At the r2SCAN level, InVO₄-III shows a lattice constant a of 5.745 Å, a lattice constant b of 8.523 Å, a lattice constant c of 6.645 Å, a density of 4.691 g/cm³, a mean distance to the nearest neighbour of 1.776 Å and a shortest distance from O to its first shell of neighbours of 1.659 Å. When InVO4 (Cmcm) is measured, a = 5.765, b = 8.542, c = 6.592 Å (on the paper's own axes). When InVO4 (phase not stated) is measured, the density is 4.61 g/cm³ (crystalline phase).